DFT results

LiNO₃ (R3̄, No. 148) by r2SCAN+rVV10 -> volume 10.7 Å³ per atom
hexagonal AcGe$_{3}$ (P6$_{3}$/mmc, #194) by r2SCAN -> volume 23.6 Å³ per atom
triclinic V$_{2}$SiTe$_{4}$ (P$\bar{1}$, #2) by r2SCAN+rVV10 -> volume 24.3 Å³ per atom
pseudocubic Si$_{3}$P$_{4}$ (P$\bar{4}$3m, #215) by LAK -> volume 19.3 Å³ per atom
orthorhombic InNi$_{4}$Nd$_{4}$ (Immm, #71) by r2SCAN -> volume 22.0 Å³ per atom
orthorhombic WSr$_{2}$O$_{5}$ (Pnma, #62) by r2SCANh -> volume 13.6 Å³ per atom
orthorhombic Rh$_{5}$Sc (Cmmm, #65) by r2SCAN -> volume 14.5 Å³ per atom
spinel SnInCuS$_{4}$ (Imma, #74) by r2SCAN -> volume 20.8 Å³ per atom
orthorhombic AlRu$_{2}$FeSc$_{2}$ (Cmcm, #63) by r2SCAN -> volume 16.0 Å³ per atom
orthorhombic CoRe$_{3}$ (Pmmn, #59) by r2SCAN -> volume 13.6 Å³ per atom
monoclinic CuRh$_{2}$O$_{4}$H (P2$_{1}$/m, #11) by r2SCAN+D4 -> volume 10.4 Å³ per atom
Nd2NiO4 (P42/ncm) by r2SCAN+U -> volume 13.2 Å³ per atom [experiment: volume = 12.93 Å³/atom (diffraction)]
hexagonal NiP (nickel monophosphide) (P6$_{3}$/mmc, #194) by r2SCAN -> volume 12.3 Å³ per atom [experiment: NiP (Pbca): volume = 12.72 Å³/atom (diffraction)]
orthorhombic SnGaNi (Cmce, #64) by r2SCAN -> volume 16.8 Å³ per atom
hexagonal LaCsS$_{2}$ (P6$_{3}$/mmc, #194) by r2SCAN+rVV10 -> volume 32.2 Å³ per atom
Li18ScHf3Zr5N17 (P1) by r2SCAN -> volume 10.3 Å³ per atom